According to GGA-PBEsol, Ti2Al3C4 (P63/mmc) has a near-Fermi-level density of states (DOS, window half-width ≈ 0.4 eV) of 0.163 states/eV per atom, a Hill shear modulus of 149.4 GPa, a Young's modulus (Voigt–Reuss–Hill average) of 360.0 GPa, a c11 of 416.2 GPa, a c12 of 146.7 GPa and a c13 of 93.18 GPa. According to DFT-LDA, Ti2C (Fd-3m) (+1.6% biaxial strain in the (110) plane) has a near-Fermi-level density of states (DOS, window half-width ≈ 0.4 eV) of 0.537 states/eV per atom. According to GGA-PBE, CuTlF4 (R-3m) has a V/N of 14 Å³ per atom. At the GGA-PBEsol level, YTaO4 (C2/c) shows a total-energy difference E − E(ordered Pmn21) of 54.98 meV/atom. According to r2SCAN meta-GGA, Pb2FeNbO6 (P4/mmm) (+1.6% biaxial strain in the (001) plane, other dimensions held) has an average nearest-neighbor distance of 2.140 Å, a minimum distance from Fe to its nearest neighbors of 2.025 Å and a longest Fe–X distance (X = first-shell neighbor) of 2.070 Å. According to GGA-PBE, MgSiO3 (C2/m) (at 6 GPa) has a V/N of 10 Å³ per atom. Experimentally, MgSiO3 (Pbca) at ambient pressure has a volume of 10.39 Å³/atom (diffraction). At the GGA-PBE level, Lu2InGaO6 (P-6m2) shows a CBM effective mass of 0.33 m₀. At the r2SCAN meta-GGA level, KSrZrNbO6 (P42/mmc) shows an E_f of -3.2 eV per atom.